Ir$_{3}$ZrB$_{4}$ (space group P6$_{3}$/m, hexagonal) | GGA-PBEsol | net magnetization: 0.00 μ_B/atom
ZrPbLi$_{2}$F$_{8}$ (space group I$\bar{4}$, tetragonal) | r²SCAN | energy gain upon hole self-trapping: 1.62 eV | depth of the hole polaron level: 3.53 eV
OsIrAl₂Si (space group I4mm) | a learned potential, on a structure that the potential relaxed and DFT didn't | volume after relaxation with a machine-learning interatomic potential instead of DFT: 13.41 Å³/atom | MLIP formation energy (MLIP-relaxed structure, no DFT relaxation): -0.584 eV per atom | energy relative to competing phases from a machine-learning potential, on a geometry optimized with the potential but not with DFT: 114 meV/atom
Ce$_{3}$B$_{2}$C$_{3}$ (space group Cmmm, orthorhombic) | r2SCAN+rVV10 | average volume per atom: 14.5 Å³/atom
Ga$_{2}$Ca$_{2}$Se$_{2}$S$_{3}$ (space group P$\bar{3}$m1, trigonal) | HSE | calculated band gap E$_{g}$: 1.85 eV
ScCsO$_{2}$ (space group P6$_{3}$/mmc, hexagonal) | r2SCAN+rVV10 | calculated min. direct gap: 3.46 eV
PtTi (space group Cmcm, orthorhombic) | GGA-PBE | E$_{form}$: -0.91 eV per atom
CaRh3 (space group R-3m), (0001) surface | PET-MAD | N$_{2}$ dissociation TS energy from a machine-learning potential on structures it optimized: 0.83 eV | non-dissociative N$_{2}$ adsorption energy for structures optimised and evaluated with a machine-learning interatomic potential: -1.15 eV | dissociative adsorption energy of N$_{2}$ with fragments on neighboring sites, relaxed and evaluated with a machine-learned potential: -0.05 eV
NbN-gated GaN with a 12-monolayer nitride barrier (layer sequence 7×Al, 1×In, 4×Al) and In in channel monolayer 3 at strain ε = −0.3% | Our DFT code (PBE) (remark: planes in order from the GaN) | two-dimensional carrier density n$_{2D}$: 14.8 10¹²/cm² | min. buckling of a nitride atomic layer: 0.58 Å | depth of the two-dimensional electron gas: 5.92 Å | intersubband spacing: 0.803 eV
Pt2Ga2Sn (space group P63/mmc) | r²SCAN | net magnetization: 0.00 μ_B/atom
Au$_{3}$Pd/Pd/Pt(111) at 150 °C | VASP (RPBE) | minimum exchange energy with the second layer: 0.28 eV | CO adsorption energy E$_{ads}$: -0.926 eV | ν(M–CO) of atop CO: 410 cm-1 | C–O stretch frequency of on-top CO: 2070 cm-1
hcp Y, (10$\bar{1}$1) slab | GGA-PBE | electron work function: 3.13 eV; vs measured: Y (hcp, P63/mmc): work function = 3.1 eV (polycrystal)
NdPt (space group Cmcm) | r²SCAN | average volume per atom: 24.1 Å³/atom; vs measured: volume = 23.51 Å³/atom (diffraction)
SmRh₂Ge₂ (space group I4/mmm) | r²SCAN (remark: 4f moments left out) | net magnetization: 0.00 μ_B/atom
Co$_{2}$Mg$_{3}$O$_{6}$ (space group C2/m, monoclinic), (111) slab, no spin | r²SCAN | surface formation energy: 1.79 J/m^2
MoP$_{2}$ (space group C2/m, monoclinic) | r²SCAN | average volume per atom: 14.7 Å³/atom
WS2: monolayer WS2 with 3 S removed, structure 77fc03 | Our DFT code (PBEsol) | E$_{rel}$ (start = 0): -0.42 eV
F–Si–CH$_{2}$–Si(NH)(O)–H dimer under a strain of −1% | VASP (PBE, half hole) | N 1s chemical shift: -0.84 eV | Si 2p XPS shift of the right-hand atom: 2.22 eV
BiLaCl$_{6}$ (space group P$\bar{6}$, hexagonal), substitutional calcium on the lanthanum site ($\mathrm{Ca_{La}}$) | the study of a defect (r2SCAN+rVV10, against HSE06's band edges, with one trapped carrier's self-interaction removed) | defect formation energy at mid-gap under the most favorable growth conditions: 0.40 eV
ZrSi$_{2}$ (space group Cmcm, orthorhombic), (111) slab | r2SCAN+rVV10 | surface formation energy: 1.76 J/m^2
NbSnS$_{2}$ (space group P$\bar{3}$m1, trigonal) | r²SCAN | ρ$_{calc}$: 5.35 g/cc | energy relative to competing phases: 81 meV/atom | cohesive energy E$_{c}$: 4.80 eV per atom | electronic density of states at the Fermi level N(E$_{F}$): 0.43 per eV per atom; vs measured: NbSnS2 (P63/mmc): density = 5.51 g/cm³ (X-ray density, X-ray powder diffraction)
AcRh2B2 (space group Fddd), (110) surface | r²SCAN | surface formation energy: 1.31 J/m^2
orthorhombic GeS (space group Pnma, orthorhombic) | HSE | calculated band gap E$_{g}$: 1.61 eV; vs measured: band gap = 1.59 eV (single crystal, room-temperature absorption)
HfCu2Si2 (space group I4/mmm) | r²SCAN | ρ$_{calc}$: 8.57 g/cc | energy relative to competing phases: 16 meV/atom | cohesive energy E$_{c}$: 5.09 eV per atom | electronic density of states at the Fermi level N(E$_{F}$): 0.21 per eV per atom
GdK$_{3}$O$_{3}$ (space group C2/m, monoclinic) | r²SCAN | average volume per atom: 21.7 Å³/atom
Sr2MgF6 (space group C2/c) | r²SCAN | ρ$_{calc}$: 3.85 g/cc | cohesive energy E$_{c}$: 5.18 eV per atom
AuAg$_{2}$TlTe$_{2}$ (space group C2/m, monoclinic) | r2SCAN+rVV10 | E$_{form}$: -0.13 eV per atom
Cs3Rh2I9 (space group P-3m1) | HSE | calculated band gap E$_{g}$: 0.84 eV
W$_{2}$Rb$_{3}$Br$_{9}$ (space group P6$_{3}$/m, hexagonal), hydrogen interstitial ($\mathrm{H_{i}}$) | r2SCAN+rVV10, against HSE06's band edges | depth of the donor charge transition level from the CBM: 1.28 eV | acceptor level above the VBM: 1.38 eV | energy separation between the deepest defect level and the nearest band edge: 0.60 eV
LaHCl (space group R$\bar{3}$m, rhombohedral) | vdW-DF-cx | calculated energy gap of a single layer in vacuum: 0.00 eV
GaAs grown in a hydrogen ambient (10^−1 bar, 600 °C, anion share 0.8) with Zn at a doping level of 10^19.3 cm⁻³ and given a post-growth anneal at 400 °C | Our DFT code (r2SCAN) (remark: in holes, at the solubility limit) | log₁₀(doping limit/cm⁻³): 20.31
threefold-coordinated oxygen vacancy adjacent to La and Mg in polar HfO$_{2}$ at Δμ(O) = −2 eV | Our DFT code (r2SCAN, Freysoldt) (remark: Fermi level 2 eV below the conduction edge) | ΔE$_{form}$: 1.05 eV